DFT-PBEsol run on Cs2Zn3GeAs4 in C222 finished: average volume per atom = 25.2 Å3/atom
rigid-ion Morse (force field) run on MgGeO3 in R32, (0001) plane strained biaxially by -1.2% finished: average volume per atom = 9.6 Å3/atom [experiment: unstrained MgGeO3 (C2/c): volume = 10.88 Å³/atom (293 K, diffraction)]
DFT-PBE run on SrCa2MgSi2 in Pmn21 finished: average volume per atom = 28.6 Å3/atom
DFT (r2SCAN) run on Li4TiCO6 in C2, (001) plane strained biaxially by -3% finished: average volume per atom = 9.8 Å3/atom
DFT (r2SCAN) run on Pb2ZrTaO6 in P4/mmm finished: average volume per atom = 13.9 Å3/atom
PET-MAD-S 1.6 (machine-learned potential) run on Tl2ZnTiS4 in C2/m finished: average volume per atom = 22.1 Å3/atom
DFT-PBEsol run on PdNiGe2 in Pmn21 finished: average volume per atom = 14.6 Å3/atom
DFT-PBEsol run on Al3InP4 in Pm-3m finished: average volume per atom = 17.2 Å3/atom
DFT-PBE run on LiCuH2 in P4/mmm finished: average volume per atom = 7.3 Å3/atom
PET-OMAD-S (machine-learned potential) run on NiGaZn2 in P4/mmm, +0.5% biaxial strain in the (001) plane finished: average volume per atom = 13.7 Å3/atom
DFT (r2SCAN) run on InSbNi2O6 in R3 finished: average volume per atom = 11.0 Å3/atom
DFT-PBEsol run on NiIn3 in P63/mmc finished: average volume per atom = 23.0 Å3/atom
PET-OMat-S+D3(BJ) (machine-learned potential) run on InGaAlN3 in Cm finished: average volume per atom = 12.5 Å3/atom
PET-OMat-S (machine-learned potential) run on PdNiSn2 in Pmn21 finished: average volume per atom = 18.5 Å3/atom
DFT-PBEsol run on ordered Sn1.5Si1.5P4 in P-6 finished: average volume per atom = 24.6 Å3/atom
MACE-MPA-0 (machine-learned potential) run on YSc4InN6 in P4mm finished: average volume per atom = 12.4 Å3/atom